First-principles data

rev-vdW-DF2 predicts that PtHg8 (I4/mmm) has a density of states within about 0.2 eV of the Fermi level of 0.448 states/eV per atom.
DD-RSH-CAM gives S (C2/c) (+1.5% shear strain between [010] and [001]) a calculated smallest direct gap of 3.537 eV.
HSE06 gives a two-dimensional crystal of PtSeTe a calculated smallest direct gap of 1.311 eV.
HSE06 gives wolframite-type GaTaO4 (P2/c) a calculated band gap of 5.10 eV. Experiment gives GaTaO4 (P2/c) a band gap of 4.61 eV (powder, diffuse reflectance).
r2SCAN gives Ni5Cu4In2Sb (P3m1, no. 156) a formation energy of 0.04 eV per atom.
PBEsol gives Hf2Ga3 (Cmcm) a volume of 17.4 Å³ per atom. Experiment gives Hf2Ga3 (Fdd2) a volume of 17.53 Å³/atom (diffraction).
LDA predicts that MnFeCoNi (I-4m2, no. 119) has a lowest optical phonon at the zone centre (negative if imaginary) of 208.1 cm⁻¹.
PBEsol+SOC predicts that L10 FeNi (P4/mmm) (+1.2% uniaxial strain along [001]) has a net magnetic moment of 1.59 μB per atom. Experimentally, unstrained Fe0.5Ni0.5 (alloy, Fm-3m) has a saturation moment per atom of 1.56 μB (single crystal, 300 K, disordered, volume magnetization).
PBEsol gives Fe3Al (Fm-3m) an orbital moment of the most magnetic element of 0.054 μB.
PBEsol gives CrCo2Te4 (C2/m, no. 12) a mean distance from the Co site to its 7 nearest neighbours of 2.585 Å.
PET-MAD-S 1.6 (machine-learned potential) predicts that In2SnN (P63/mmc, no. 194) has a lowest optical phonon at the zone centre (negative if imaginary) of -31.47 cm⁻¹.
r2SCAN gives BaPb2Te3 (P-3m1) (-1% biaxial strain in the (0001) plane) a volume of 37.5 Å³ per atom.